{"compound": "Y₂Sc₅N₇", "space_group": "R3̄m", "system": "under biaxial strain of +1% in the (0001) plane", "method": "LDA", "computed band-gap energy [eV]": 0.00}
{"compound": "SnGe₃C₄", "space_group": "C2/m", "method": "PBE0+D3(BJ)-ATM", "computed band-gap energy [eV]": 1.48}
{"compound": "HfTiRuN₃", "space_group": "P3m1", "method": "LDA", "computed band-gap energy [eV]": 0.00}
{"compound": "In₂AsSb", "space_group": "P3m1", "method": "PBE", "computed band-gap energy [eV]": 0.00, "experiment": "InAs0.50Sb0.50 (alloy, zinc blende, F-43m): band gap 0.11 eV (film, 5 K, magneto-infrared transmission)"}
{"compound": "CaCdFe4O8", "space_group": "R3m", "method": "PBE", "computed band-gap energy [eV]": 0.00}
{"compound": "CoTe₂", "space_group": "P3̄m1", "method": "LDA (VWN)", "computed band-gap energy [eV]": 0.00, "experiment": "CoTe2 (Pnnm): band gap 0 eV (a metal, no gap)"}
{"compound": "Mg2TiGeO6", "space_group": "R3", "method": "r²SCAN", "computed band-gap energy [eV]": 3.74}
{"compound": "Janus SnSSe", "space_group": "P3m1", "system": "+1% biaxial strain in the (0001) plane", "method": "PBE+D3(BJ)+SOC", "computed band-gap energy [eV]": 0.61, "experiment": "SnSSe (alloy, P-3m1): band gap 1.59 eV (nanostructure, diffuse reflectance)"}
{"compound": "Zn3S2Se", "space_group": "C222", "system": "-1.2% uniaxial strain along [010]", "method": "HSE06@PBE", "computed band-gap energy [eV]": 2.01}
{"compound": "rock-salt CsBr", "space_group": "Fm-3m", "method": "r²SCAN", "computed band-gap energy [eV]": 4.89, "experiment": "CsBr (Pm-3m): band gap 7.3 eV"}
{"compound": "GeC₇", "space_group": "P4̄3m", "method": "PBE", "computed band-gap energy [eV]": 2.41}
{"compound": "Rh", "method": "SCAN", "computed band-gap energy [eV]": 0.00, "experiment": "band gap 0 eV (a metal, no gap)"}
{"compound": "Cd₅HgSe₂Te₄", "space_group": "P3m1", "method": "HSE06", "computed band-gap energy [eV]": 0.60}
{"compound": "In₃As₂Sb", "space_group": "Imm2", "method": "optB88-vdW", "computed band-gap energy [eV]": 0.00}
{"compound": "Ag₂PdSn", "space_group": "Pm", "system": "uniaxially strained by -0.8% along [100]", "method": "PBE", "computed band-gap energy [eV]": 0.00}
{"compound": "Sn₃Ge₃N₈", "space_group": "C2", "system": "uniaxially strained by -0.5% along [100]", "method": "HSE06@PBE", "computed band-gap energy [eV]": 1.82}
{"compound": "SnO₂", "space_group": "P6₂22", "method": "AM05", "computed band-gap energy [eV]": 1.95, "experiment": "SnO2 (tetragonal, P42/mnm): band gap 3.6 eV"}
{"compound": "fluoroperovskite CsCaF₃", "method": "r2SCAN0", "computed band-gap energy [eV]": 10.58}
{"compound": "Mo₂WO₉", "space_group": "P3̄m1", "system": "P = 5 GPa", "method": "LDA", "computed band-gap energy [eV]": 0.00}
{"compound": "PbCl2-type BaF₂", "method": "HSE06", "computed band-gap energy [eV]": 9.19, "experiment": "BaF2 (fluorite, Fm-3m): band gap 10.59 eV (low temperature)"}
{"compound": "FeSi-type OsSi", "space_group": "P2₁3", "method": "PBEsol", "computed band-gap energy [eV]": 0.50, "experiment": "band gap 0.34 eV (cubic)"}
{"compound": "Cd₂SeTe", "space_group": "R3m", "system": "under biaxial strain of -1% in the (0001) plane", "method": "HSE06@PBE", "computed band-gap energy [eV]": 0.78}
{"compound": "SnGeSi₅C₅", "space_group": "Cm", "method": "GFN1-xTB (tight binding)", "computed band-gap energy [eV]": 0.00}
{"compound": "Mo₂SSe₃", "space_group": "P6̄m2", "system": "(0001) plane strained biaxially by +1.5%, remaining dimensions unchanged", "method": "PBE+D3(BJ)", "computed band-gap energy [eV]": 0.38}
{"compound": "LiBaF3", "space_group": "Pm-3m", "method": "LDA", "computed band-gap energy [eV]": 6.63, "experiment": "optical gap 10.08 eV (single crystal, VUV absorption edge)"}
{"compound": "TiGeO₄", "space_group": "F4̄3m", "method": "rSCAN", "computed band-gap energy [eV]": 4.84}
{"compound": "Ti₂NbN₃", "space_group": "P3̄m1", "system": "uniaxially strained by -0.75% along [0001]", "method": "LDA (VWN)", "computed band-gap energy [eV]": 0.00}
{"compound": "KNa₂AuO₂", "space_group": "I4mm", "method": "GW (G0W0@PBE)", "remark": "doubtful: the step to a band edge, which was taken from another method's bands, may not hold here", "computed band-gap energy [eV]": 3.73}
{"compound": "TiAl", "space_group": "P4/nmm", "method": "rSCAN", "computed band-gap energy [eV]": 0.00, "experiment": "TiAl (P4/mmm): band gap 0 eV (metallic, no gap)"}
{"compound": "CdCrMnO₄", "space_group": "C2/c", "system": "shear strain of +1.8% between the [100] and [010] directions", "method": "PBEsol", "computed band-gap energy [eV]": 0.52}
{"compound": "MgZn₂O₃", "space_group": "P3m1", "method": "PBE", "computed band-gap energy [eV]": 1.16, "experiment": "MgZn2O3 (alloy, P63mc): band gap 3.99 eV (film, optical transmission)"}
{"compound": "GeSi₂O₆", "space_group": "C2", "method": "vdW-DF2", "computed band-gap energy [eV]": 4.63}